| crystal | space group | system | experimental value | method | remark | result |
|---|---|---|---|---|---|---|
| SnRb$_4$O$_3$ | Pbca | - | - | HSE | - | calculated minimum vertical gap between the valence and conduction bands 3.04 eV; calculated E$_g$ (with SOC) 2.98 eV |
| ZrGe2O6 | P-31m | - | - | r²SCAN | - | bulk elastic modulus 236 GPa |
| SnCdCu$_2$Te$_3$S | Cm | - | - | HSE06+D3 | - | calculated E$_g$ 0.89 eV |
| zinc-blende BePo | - | - | density = 7.3 g/cm³ (sphalerite) | r²SCAN+rVV10 | - | volumetric mass density 7.25 g cm⁻³; E$_{hull}$ (compound itself excluded from the hull) -105 meV/atom; cohesive energy 3.28 eV atom⁻¹ |
| K2NiF4-type Ca$_2$GeO$_4$ | I4/mmm | Ga substitutional on Ge (Ga$_{\mathrm{Ge}}$) | - | the study of a defect (r²SCAN, against HSE06's band edges, with one trapped carrier's self-interaction removed) | - | E$_{form}$ (mid-gap Fermi level, growth conditions favoring the defect) -0.64 eV |
| TaV2C | Cmcm | - | - | r²SCAN | - | volumetric mass density 10.39 g cm⁻³; E$_{hull}$ (compound itself excluded from the hull) 51 meV/atom; cohesive energy 6.64 eV atom⁻¹; DOS at the Fermi level 0.36 per eV per atom |
| Pt$_2$La$_3$ | R$\bar{3}$ | - | - | r²SCAN | - | bulk elastic modulus 64 GPa |
| ZrScC$_2$ | R$\bar{3}$m | (10$\bar{1}$4)-oriented surface | - | r²SCAN | on (10−14), O next to Sc, H to C and Sc | dissociation barrier of adsorbed H$_2$O (r2SCAN) 0.27 eV; transition-state (TS) energy for H$_2$O splitting at the r2SCAN level -0.436 eV |
| Ti$_3$FeKO$_8$ | Cm | - | - | r²SCAN+U | - | surface V_O formation energy 4.05 eV |
| melilite-type Be$_2$Y$_2$GeO$_7$ | - | - | volume = 10.94 Å³/atom (diffraction) | r²SCAN | - | average volume per atom 10.9 Å³/atom |
| Sn$_2$Hg$_3$Ag$_4$Se$_9$ | P1 | (10$\bar{1}$)-oriented surface | - | r²SCAN+rVV10 | - | surface energy σ 0.34 J m⁻² |
| ZnCa$_2$P$_2$ | Cmc2$_1$ | elements: metals | - | r²SCAN | - | lowest formation energy of an A$_B$ + B$_A$ antisite defect pair 2.48 eV |
| GaSmCa | P6$_3$/mmc | (10$\bar{1}$3)-oriented surface | - | r²SCAN | - | surface energy σ 0.94 J m⁻² |
| ZnAu$_3$Pd$_4$ | I4/mmm | (114)-oriented surface | - | r²SCAN | on (114), next to Pd, at a higher saddle than the lowest, with the bond at 1.79 Å | transition-state (TS) energy for H$_2$S splitting at the r2SCAN level -0.445 eV |
| chalcopyrite SnMgSb$_2$ | - | - | - | HSEsol | - | net magnetization 0.00 μ_B/atom |
| Sn$_3$Se | Pmm2 | (101)-oriented surface | - | RPBE | - | surface energy σ 0.16 J m⁻² |